Calculated properties

InSbSeTe₂, ultrathin sheet, biaxially strained in plane by +3% / PW91 / theoretical minimum vertical band gap 0.953 eV
cesium oxide (R-3m, #166), -3% equibiaxial strain in (0001), other strain components zero / HSE06@PBE / theoretical minimum vertical band gap 2.456 eV [experiment: unstrained Cs2O (R-3m): smallest direct gap 2.2 eV (powder, 4.2 K, optical absorption)]
CaLaO₄Sc (I4mm, #107) / DFT-LDA / theoretical minimum vertical band gap 2.024 eV
lead(II) oxide (Pmn2₁, #31) / HSE06@PBE / theoretical minimum vertical band gap 2.673 eV [experiment: PbO (P4/nmm): smallest direct gap 2.84 eV (300 K, optical absorption)]
chalcopyrite magnesium silicon nitride (I-42d, #122), +3% [110] uniaxial strain, lateral dimensions fixed / HSE06@PBE / theoretical minimum vertical band gap 4.947 eV [experiment: MgSiN2 (Pna21): smallest direct gap 6.35 eV (film, optical transmittance)]
NbFeSb (F-43m) / GW (G0W0 from PBE) / theoretical minimum vertical band gap 0.847 eV
ordered InSe₀.₅S₀.₅, ultrathin sheet, biaxially strained in plane by +1.2% / HSE06@PBE / theoretical minimum vertical band gap 2.214 eV
LiAuO (Fddd), -2.25% uniaxial strain along [100] / HSE06@PBE / theoretical minimum vertical band gap 1.438 eV
B1 cesium iodide / GGA-PBE / theoretical minimum vertical band gap 4.043 eV [experiment: CsI (B2 (CsCl type), Pm-3m): band gap 6.4 eV (at zero pressure)]
AlAs₄Ga₂In (P-4m2, #115), under uniaxial strain of -1.2% in the [100] direction / HSE06@PBE / theoretical minimum vertical band gap 1.138 eV
GeHf₃O₈ (P-4m2, #115) / GGA-PBEsol / theoretical minimum vertical band gap 1.196 eV
ordered CdSe₀.₅Te₀.₅ (P3m1, #156), under uniaxial strain of -2% in the [1-100] direction / HSE / theoretical minimum vertical band gap 0.717 eV